- cubic caesium lead bromide, at 1.5 GPa: DFT (PBEsol) volume 37.9 Å³/atom; vs lab value: CsPbBr3 (Pm-3m) at ambient pressure: volume = 40.45 Å³/atom (diffraction)
- tetragonal TaInAg₂O₅ in P4mm, No. 99: CHGNet 0.3.0 (machine-learned potential) volume 15.1 Å³/atom
- monoclinic TiHfSrBaO₆ in Cm, No. 8, +2% uniaxial strain along [001]: r2SCAN meta-GGA volume 13.4 Å³/atom
- L12 Pd₃Fe: AM05 volume 14.0 Å³/atom
- HfZrVN3 in P-3m1, P-3m1 order with 0% unlike pairs: DFT (PBE) volume 10.9 Å³/atom
- monoclinic Ni₆PtIrSi₈ in Pm, No. 6: GFN1-xTB (tight binding) (remark: doubtful: it relaxed to a cell whose proportions differ from the given one's by over 8%) volume 14.4 Å³/atom
- orthorhombic Al₃PAs₂ in Imm2, No. 44: DFT (PBEsol) volume 22.1 Å³/atom
- cubic ordered Ge₀.₅Si₀.₅O₂ in F-43m, No. 216: rigid-ion Morse (force field) volume 18.9 Å³/atom
- cubic GaZn₂Si in Fm-3m, No. 225, at 12 GPa: DFT (PBE) volume 14.6 Å³/atom
- orthorhombic WNb₂HfN₄ in Pmm2, No. 25, +0.5% biaxial strain in the (001) plane: PET-MAD-S 1.6 (machine-learned potential) volume 10.7 Å³/atom
- rhombohedral TiGe in R-3m, No. 166: rev-vdW-DF2 volume 18.6 Å³/atom
- c-zirconium(IV) oxide: DFT (PBEsol) volume 10.8 Å³/atom; vs lab value: volume = 10.99 Å³/atom (diffraction)
- orthorhombic TlAgS in Pnma, No. 62: MACE-MPA-0 (machine-learned potential) volume 25.7 Å³/atom
- hexagonal Ni₅Gd in P6/mmm, No. 191, -3% uniaxial strain along [11-20]: MACE-MPA-0 (machine-learned potential) volume 13.6 Å³/atom; vs lab value: unstrained Ni5Gd (P6/mmm): volume = 13.79 Å³/atom (diffraction)
- tetragonal Hf₂CSe₂ in I4/mmm, No. 139: PBE+D3(BJ) volume 21.4 Å³/atom
- rhombohedral Cd₆Se₅Te in R3, No. 146: bond-order (force field) volume 28.5 Å³/atom
- rocksalt strontium monotelluride: DFT-LDA volume 34.7 Å³/atom
- Hg4Cr2As3I3 in Pm: DFT (PBEsol) volume 30.1 Å³/atom
- tetragonal Pd₃Co₃FeMn in P4mm, No. 99, +1.6% biaxial strain in the (001) plane: MACE-MPA-0 (machine-learned potential) volume 13.5 Å³/atom
- thortveitite-type indium pyrosilicate, -3% biaxial strain in the (100) plane: PET-OMat-S (machine-learned potential) volume 12.0 Å³/atom; vs lab value: unstrained In2Si2O7 (C2/m): volume = 11.89 Å³/atom (300 K, diffraction)
- trigonal ordered In₀.₂₅Al₀.₇₅P in P3m1, No. 156: CHGNet 0.3.0 (machine-learned potential) volume 21.9 Å³/atom
- orthorhombic NiTi₃Si₈ in Cmmm, No. 65: PET-OMat-S (machine-learned potential) volume 15.7 Å³/atom
- rock-salt NbC in Fm-3m: r2SCAN meta-GGA volume 11.4 Å³/atom; vs lab value: volume = 11.16 Å³/atom (diffraction)
- rhombohedral Eu₂OTe in R-3m, No. 166: DFT (PBE) volume 24.1 Å³/atom